compound; space group; system; theory; remark; result; expt.
potassium lutetium sulfide; R-3m, #166; +1.5% (10-10) biaxial strain; GGA-PBEsol; -; "E(ε) − E(0) 3.313 meV per atom; average of the two in-plane principal stresses (tension taken as positive) 1.443 GPa"; -
HfTaNb2C4; Cmmm, #65; under an applied pressure of 1.5 GPa; MACE-MPA-0 (machine-learned potential); -; V/N 11.5 Å3/atom; -
spinel cadmium chromium selenide; -; -; GGA-PBE; -; bulk modulus K 66 GPa; bulk modulus 81 GPa (powder, 300 K, synchrotron XRD in helium)
In2SeS; P-6m2; -; PBE+D3(BJ); -; V/N 27.8 Å3/atom; -
CdHgO2; P4/mmm, #123; -; HSE06+SOC; -; calculated band gap 0.00 eV; -
ZrGe2SiO8; Cmm2, #35; -; PET-MAD-S 1.6 (machine-learned potential); -; bulk modulus K 242 GPa; -
WMo3S8; Pmm2; +1% biaxial strain in the (010) plane; PBE+D3(BJ); -; V/N 17.6 Å3/atom; -
PbSb2O6-type CaSb2O6; P-31m; -; HSEsol; -; calculated min. direct gap 4.738 eV; -
Cd2ZnTe3; P3m1; -1.2% biaxial strain in the (0001) plane; GGA-PBE; -; calculated band gap 0.57 eV; -
B2 ZnAg; -; -; r²SCAN; doubtful; mean magnitude of the group velocity on the Fermi surface 14.67 10⁵ m/s; -
Cd2ZnS2Se; I-4m2, #119; +1% (001) biaxial strain; GGA-PBEsol; -; "a 4.091 Å; length of lattice vector c 17.20 Å; D_calc 4.998 g/cm³; mean NN distance 2.462 Å; minimum distance from Zn to its nearest neighbors 2.368 Å; longest Zn bond length in the first coordination shell 2.368 Å"; -
Y2PCl3; P4/mmm, #123; -1.5% (100) biaxial strain; GGA-PBEsol; doubtful; electronic density of states near the Fermi level (within about 0.2 eV) 0.230 states/eV per atom; -
Mg2Zn3O5; R3m, #160; -; LAK; doubtful: it includes the strain energy of another functional's geometry; formation enthalpy -2.24 eV per atom; -
cobalt; I4/mmm, #139; -; MS2; -; calculated band gap 0.00 eV; Co (P63/mmc): band gap 0 eV (a metal, no gap)
Pb2ZrSnO6; P4mm; -; PET-OMat-S (machine-learned potential); -; V/N 14.6 Å3/atom; -
Co2OTe; P3m1; -; PET-OMat-S (machine-learned potential); doubtful: it relaxed to a cell whose proportions differ from the given one's by over 8%; V/N 17.3 Å3/atom; -
WTiSi2; Pmc21, #26; under uniaxial strain of +0.75% in the [010] direction; PET-OMat-S (machine-learned potential); -; "E(ε) − E(0) 0.797 meV per atom; stress along the uniaxial loading direction (positive for tension) 2.431 GPa"; -
HfSi2N4; Pm; on the lattice of GeSi2N4; HSE06@PBE; -; calculated min. direct gap 3.497 eV; -
Ga2AlAs3; Cm, #8; Cm ordering, 50% unlike pairs; GFN1-xTB (tight binding); -; V/N 23.2 Å3/atom; -
Li2NiV3O10; Pm; -; PBE+U; -; "a 4.940 Å; b-axis length 3.480 Å; length of lattice vector c 11.96 Å; β (conventional cell) 94.70 °"; -
IrMn; P4/mmm, #123; under uniaxial strain of +3% in the [110] direction; LAK; doubtful; maximum local spin moment 3.290 Bohr magnetons; -
rock-salt zirconium monocarbide; Fm-3m, #225; +1.6% (110) biaxial strain; GGA-PBEsol; -; calculated band gap 0.00 eV; -
CaCd2P2; P-3m1, #164; -; GGA-PBEsol; -; "D_calc 5.002 g/cm³; mean NN distance 2.672 Å; a 4.252 Å; length of lattice vector c 6.930 Å; P-site bond length averaged over the 7 nearest neighbours 2.778 Å"; density 4.87 g/cm³ (CaAl2Si2 type, X-ray density, X-ray diffraction), a = 4.277, c = 7.031 Å (CaAl2Si2 type, X-ray diffraction)
W4Mo3; Fmm2; -; GGA-PBEsol; -; V/N 15.6 Å3/atom; -
FeB-type hafnium monosilicide; -; under uniaxial strain of -1% in the [100] direction; MACE-MPA-0 (machine-learned potential); -; "E(ε) − E(0) 1.076 meV per atom; stress along the uniaxial loading direction (positive for tension) -2.014 GPa"; -
Si5C3Ge2; Imm2; +3% uniaxial strain along [001]; PET-MAD-S 1.6 (machine-learned potential); -; V/N 13.8 Å3/atom; -
boron subarsenide (B6As); -; -; GGA-PBE; -; "lowest zone-center optical phonon frequency (negative if imaginary) 225.9 cm-1; average ε∞ 7.685; directionally averaged long-wavelength refractive index 2.772; ne − no 0.033"; -
SrGa2As2; P21/c, #14; -; revPBE+D3(BJ); -; effective mass of electrons 0.33 m_e; -
Sr2TiNbO6; P4/mmm, #123; -; GGA-PBE; -; formation enthalpy -3.01 eV per atom; -
TaWSe4; C2/m, #12; under uniaxial strain of +3% in the [001] direction; PBE+D3(BJ); -; calculated band gap 0.00 eV; -
GaBN2; Pmm2; -; rev-vdW-DF2; -; effective mass of electrons 0.47 m_e; -
stannic oxide; P213, #198; -; HSEsol; -; calculated band gap 3.86 eV; SnO2 (rutile, P42/mnm): band gap 3.7 eV